According to MACE-MPA-0+D3(BJ) (machine-learned potential), the (0001) surface of CeCl₆Cs₂ (P3̄m1) (film 18.0 angstroms in thickness) has a γ_surf of 0.16 J/m². At the PBEsol level, the (010) surface of HfNbO₈Ti₂ (Cmmm) (film 10.0 angstroms in thickness) shows an electronic DOS in a window of about ±0.2 eV centered on the Fermi energy of 0.445 states/eV per atom, a spin polarisation in the vicinity of the Fermi level of 44.12 % and a highest spin magnetic moment among all atomic sites of 0.287 μ_B. According to r2SCAN+rVV10, iron incorporated on the magnesium sublattice (4-fold site) in majindeite (Mg₂Mo₃O₈) (1 in every 4 substituted) (remark: doubtful: it includes the strain energy of another functional's geometry) has a substitution energy E_sub of 3.30 eV. According to r2SCAN, the (11-20) surface of BaSr2Ca4 (P3m1) (6.0 Å film) has a mean nearest-neighbour (NN) spacing of 3.943 Å, a slab thickness between the outermost nuclei of 4.960 Å and a separation of the closest pair of atoms of 3.734 Å. At the r2SCAN+rVV10 level, a neutral molybdenum-on-silver antisite in AgMo₇ (C2/m) (32 atoms/cell) shows an electronic DOS in a window of about ±0.4 eV centered on the Fermi energy of 0.639 states/eV per atom. At the MACE-MPA-0 (machine-learned potential) level, a neutral W vacancy (next to 8 Mo) in W3Mo4 (I4/mmm) (35-atom cell, W-rich) shows a formation energy of 2.88 eV. At the DSH level, mercury incorporated on the cadmium sublattice (site 2 of 2) in BeCd₃S₄ (I4̄2m) (1 in every 12 substituted) shows a computed largest gap near EF of 3.050 eV and a computed HOMO-LUMO energy gap ΔEHL of 3.050 eV. According to PBEsol, a (100)-oriented slab of AsLaPdRhSb (slab thickness of about 9 Å, indexed in the ordered cell, Rh atoms nearest the surface replaced with Ni) has an electronic DOS in a window of about ±0.2 eV centered on the Fermi energy of 0.565 states/eV per atom. At the PBEsol level, the (110) surface of laurite (RuS₂) (film 3.9 angstroms in thickness) shows a mean nearest-neighbour (NN) spacing of 2.172 Å, a slab thickness between the outermost nuclei of 4.180 Å and a separation of the closest pair of atoms of 2.157 Å. According to r2SCAN, NbTiZn₂ (P4/mmm) has a unit-cell parameter a of 3.981 Å and a c-axis length of 3.904 Å. According to PET-OMat-S (machine-learned potential), Ni₄Rh (I4/m) has a lowest q = 0 optical phonon frequency ν_opt (minus sign if imaginary) of 176.9 cm-1. According to r2SCAN+rVV10, phosphorus incorporated on the oxygen sublattice in pyrite-type O₂Pb (1 in every 16 substituted) has a computed HOMO-LUMO energy gap ΔEHL of 0.000 eV. At the PBEsol level, lanthanum incorporated on the cadmium sublattice in ordered Cd₀.₄Zn₀.₆O (Imm2) (1 in every 6 substituted) shows a substitution energy E_sub of -4.61 eV. At the PBEsol level, sodium incorporated on the lithium sublattice (3-fold site) in Li₂O₆TeTi (R3) (1 in every 8 substituted) shows a computed largest gap near EF of 2.335 eV and a computed HOMO-LUMO energy gap ΔEHL of 2.335 eV. As measured, undoped Li2O6TeTi (Pnn2) has a band gap of 3.67 eV. According to vdW-DF-C09, zinc incorporated on the arsenic sublattice in AsI₆KNa₂ (R3) (1 in every 4 substituted) has a total magnetization of the cell of 1 μ_B and a highest spin magnetic moment among all atomic sites of 0.122 μ_B. At the PBEsol level, cesium incorporated on the barium sublattice (14-fold site) in Ba₅Bi₃ (P6₃/mcm) (1 in every 20 substituted) shows an electronic DOS in a window of about ±0.4 eV centered on the Fermi energy of 0.478 states/eV per atom. According to SG4, the (100) surface of CoTa₂ (I4/mcm) (film 6.1 angstroms in thickness) has an electronic DOS in a window of about ±0.2 eV centered on the Fermi energy of 1.256 states/eV per atom. At the PET-OMat-S (machine-learned potential) level, AgCa₂MgSr₂ (P1̄) (remark: doubtful: the cell and its end members may not have kept one structure) shows a ΔE_mix vs. C2/m SrCaAg and C2/m SrCaMg of 3.286 meV/atom. At the r2SCAN level, HNSr₂ (Fd3̄m) shows a longitudinal wave velocity of the polycrystalline aggregate of 4.806 km s⁻¹, a shear sound speed (polycrystalline) of 2.928 km s⁻¹ and a Debye temperature ΘD from the average sound velocity of 356.2 K. According to HSE06+D3(BJ), iodine incorporated on the selenium sublattice (site 6 of 6) in Se₆SnTaTi (P3m1) (1 in every 24 substituted) has a substitution energy E_sub of -0.22 eV. According to HSE06, the (100) surface of Fe2Pd8Sb (C2/m) (20.0 Å film) (remark: doubtful: it includes the strain energy of another functional's geometry) has a γ_surf of 1.55 J/m². At the PBEsol level, As₄CoP₄Rh₃ (P1) shows a strong-absorption edge at α = 10 × 10⁴ cm⁻¹ of 1.027 eV, a spectral reflectance at 589 nm of 50.18 %, a refractive index n (λ = 589 nm) of 5.175, an imaginary part of the refractive index at 589 nm of 1.849, a refractive index n (λ = 193 nm) of 1.459 and an imaginary part of the refractive index at 193 nm of 2.457. According to r2SCAN+D3(BJ), a sheet of Mo2ReSe6 (Cm) (2 layers) has a cleavage energy of 0.49 J/m². According to r2SCAN+rVV10, iron incorporated on the gallium sublattice (site 2 of 3) in As₅Ga₅InP (P2) (1 in every 10 substituted) has a total magnetization of the cell of 4.991 μ_B and a highest spin magnetic moment among all atomic sites of 3.610 μ_B. According to r2SCAN, the (110) surface of Pu (Fddd) (film 10.3 angstroms in thickness) has a vacuum work function of 3.41 eV. According to PET-OMat-S (machine-learned potential), PdNiCu4 (P4/mmm) (remark: without LO-TO splitting) has a maximum zone-center phonon frequency (no LO-TO splitting) of 262 cm-1. According to MGGAC, RuTiV₂ (F4̄3m) has an electronic DOS in a window of about ±0.4 eV centered on the Fermi energy of 1.166 states/eV per atom. At the BLYP level, a neutral vacancy on the tantalum sublattice in Ru₄TaTi₃ (P4/mmm) (32 atoms per supercell, pure elements as reference) (remark: doubtful: it includes the strain energy of another functional's geometry) shows a formation energy of 0.44 eV. At the EV93 level, Ca₂O₁₂Pd₂SeTe (C2) shows an average electronic part of the relative permittivity of 4.793 and a zero-frequency electronic refractive index (directional average) of 2.189. According to r2SCAN, a neutral indium-on-niobium antisite in InMg₂NbRh₄ (P4/mmm) (32 atoms per supercell, pure elements as reference) has a formation energy of -0.17 eV. At the PET-OMAD-S+D3(BJ) (machine-learned potential) level, a sheet of PbZnTe2 (P3m1) (2 layers) shows a cleavage energy of 0.55 J/m². According to r2SCAN, antimony incorporated on the tellurium sublattice in Cs₂I₄Te (I4/mmm) (1 in every 4 substituted) has a substitution energy E_sub of 0.00 eV.